* intermetallic FeCoPtNi in #25, uniaxially strained by -1.6% along [010]: vdW-DF-C09 total magnetic moment per atom 1.36 μB/atom [lab value: unstrained Fe0.25Co0.25Ni0.25Pt0.25 (alloy, Fm-3m): saturation moment per atom 1.456 μB (50 K, isothermal magnetization curve)]
* intermetallic MnZn in #221: WC total magnetic moment per atom 1.39 μB/atom
* Ca2TiRuO6 in P4/mmm: GGA-PBE total magnetic moment per atom 0.07 μB/atom
* ilmenite cobalt metastannate, at the lattice parameters of MnSnO$_3$: PBEsol+U total magnetic moment per atom 0.00 μB/atom